DFT results

Q: What does r2SCAN+U give for orthorhombic La2NiO3F2 in Cccm?
A: The V/N is 13.3 A^3/atom.

Q: What does r²SCAN give for monoclinic KNb3O4F2 in C2 (spin polarisation off)?
A: The V/N is 15.3 A^3/atom.

Task: estimate the r2SCAN+U result for cubic Cs2HgMnF6 in Fm-3m.
Answer: V/N 17.6 A^3/atom

Q: What does r2SCAN+U give for monoclinic Cs2NiCoO4 in C2?
A: The V/N is 17.7 A^3/atom.

Q: What does rev-vdW-DF2 give for monoclinic KMoCl4 in C2?
A: The V/N is 25.3 A^3/atom.

Task: estimate the GGA-PBE result for rhombohedral GdYN2 in R-3m.
Answer: V/N 15.1 A^3/atom

Task: estimate the r²SCAN result for rhombohedral Ag3BS3 in R3c.
Answer: V/N 19.8 A^3/atom

Q: What does HSE give for hexagonal KZnAs in P-6m2?
A: The V/N is 27.0 A^3/atom.
When KZnAs (P63/mmc) is measured, the volume is 26.43 Å³/atom (diffraction).